Calculated properties

- MgCd3ZnTe5 (R3m), (11-20) face, 4.5 Å slab: PBEsol+D3(BJ) ionization energy 5.5 eV
- hafnia (P42/nmc), (100) face, 5.3 Å slab: PBE0@PBE electron affinity χ 1.3 eV; vs measured: HfO2 (phase not stated): electron affinity 2.7 eV
- tantalum mononitride (P63/mmc), N-site S (S_N), 25% S doping: DFT (LDA) density of electronic states g(E) within roughly 0.4 eV on either side of the Fermi level 0.335 states/eV per atom
- RbK3Bi8 (P-4m2): r²SCAN+D3(BJ) calculated band gap 0.0 eV
- nickel germanide, (100)-oriented film, ~8 Å thick, outermost Ge replaced by Si: optB86b-vdW density of electronic states g(E) within roughly 0.2 eV on either side of the Fermi level 0.528 states/eV per atom
- Sn2GeGa5 (P3m1), Ga-site As (As_Ga) (next to 7 Ga), 20% As doping: WC density of electronic states g(E) within roughly 0.4 eV on either side of the Fermi level 0.362 states/eV per atom
- RuCoZnGe (F-43m), (110) face, 4.1 Å slab: DFT-PBEsol workfunction 4.8 eV
- orthorhombic tin monoselenide (Pnma), free-standing 2D crystal, 3-layer slab: optB88-vdW ionization energy 4.7 eV; vs measured: SnSe (orthorhombic (GeS-type, Pnma)): ionisation energy 4.92 eV ((100) face, XPS secondary cut-off)
- MgCd2O3 (P3m1), (11-20) surface, 3.5 Å film: DFT-r2SCAN surface energy 0.8 J/m^2
- NbW2Mo (C2/m), neutral Nb-on-Mo antisite (Nb_Mo), 32-atom simulation cell, with respect to the elemental phases: PET-MAD-S 1.6 (machine-learned potential) energy of formation 0.0 eV
- KScSTe (R3m): DFT-PBE a 4.048 Å, unit-cell parameter c 23.40 Å, D_calc 3.656 g/cc, mean nearest-neighbour distance 2.866 Å, shortest interatomic distance d_min 2.667 Å
- Pb2SSe (Pmm2): HSE06@PBE calculated max. energy gap near EF 0.547 eV, calculated HOMO-LUMO energy gap ΔEHL 0.547 eV; vs measured: PbS0.5Se0.5 (alloy, Fm-3m): band gap 0.33 eV (300 K)
- loellingite iron diarsenide, (010) face, 15.0 Å slab: WC workfunction 5.0 eV
- Zr3RuW2Si3, (010)-oriented film, ~12 Å slab cut parallel to the {10-10} planes of the hexagonal parent structure: DFT-r2SCAN workfunction 3.9 eV
- GaAlAsSb (Pm): DFT-PBE bulk modulus B 53 GPa
- Mg4Se3Te (Cm), (010) face, 10.7 Å slab: DFT-HSE06 ionization energy 6.5 eV
- TiSi2O6 (C2): DFT (LDA) calculated band gap 4.5 eV
- CdCl2-type nickel(II) chloride, free-standing 2D crystal, 2-layer slab: CHGNet 0.3.0+D3(BJ) (machine-learned potential) cleaving energy 0.3 J/m^2
- AuCuFe2Bi2 (P-4m2), (001) face, 7.6 Å slab: SevenNet-l3i5 (machine-learned potential) surface energy 0.5 J/m^2
- FeI2 (P-3m1), sheet, 3 layers: rev-vdW-DF2 density of electronic states g(E) within roughly 0.2 eV on either side of the Fermi level 1.105 states/eV per atom, spin polarization near the Fermi level -96.61 %, largest local spin magnetic moment μ_spin 3.361 Bohr magnetons
- In6Sn (C2/m), (110) face, 9.7 Å slab: DFT-PBE (remark: doubtful: it includes the strain energy of another functional's geometry) surface energy 0.3 J/m^2
- FeCo2Pt (Pmmm), (110) surface, 8.4 Å film: DFT-r2SCAN (remark: doubtful: it includes the strain energy of another functional's geometry) surface energy 1.9 J/m^2
- VMnB2 (Amm2), (010) face, 9.0 Å slab: DFT-PBEsol surface energy 4.4 J/m^2
- MgCdZn4O6 (Pmm2), Ga substituting for Zn (site 2 of 2), 1 in 8: DFT-PBEsol calculated max. energy gap near EF 0.406 eV, calculated HOMO-LUMO energy gap ΔEHL 0.000 eV